At the a Pourbaix diagram (r2SCAN+rVV10, with tabulated energies of ions and oxides) level, Ag2BaKTe4 (space group #107) (pH: 7) shows an aqueous decomposition free energy ΔG_pbx at 1.23 V and pH 7 of 2.50 eV per atom, a fraction of atoms, not counting oxygen and hydrogen, that pass into solution or the gas phase at pH 7 and a potential of 1.23 V of 100 % and a volume ratio of oxygen-containing solid products to the parent phase at pH 7 and 1.23 V of 0.0.

Experimentally, WK2O4 (C2/m) has a formation enthalpy of -1510.3 kJ/mol. At the r2SCAN+rVV10 level, WK2O4 (space group #12) shows a ΔE_f of -2.39 eV per atom.

According to HSE06 hybrid DFT, ordered Sc0.25Al0.75N (space group #38) has a cell volume per atom of 11.4 A^3/atom.

In experiments on Mg2SiO4 (forsterite, Pnma), the thermal conductivity is 3 W/(m K) (ceramic, approximate typical value). At the Boltzmann equation in r2SCAN level, wadsleyite (Mg2SiO4) shows a r2SCAN coherence fraction κ_C/(κ_P + κ_C) at 300 K of 4.23 %, an anisotropy factor κ_lat(max)/κ_lat(min) at T = 300 K from the BTE with the r2SCAN meta-GGA of 1.37, a lattice thermal conductivity along the least conductive direction at 300 K (BTE, r2SCAN) of 17.80 W/m-K, a mean phonon Γ/ω (r2SCAN, 300 K) of 0.8 % and a lattice thermal conductivity (κ_xx + κ_yy + κ_zz)/3 at 300 K (r2SCAN, BTE) of 20.28 W/m-K.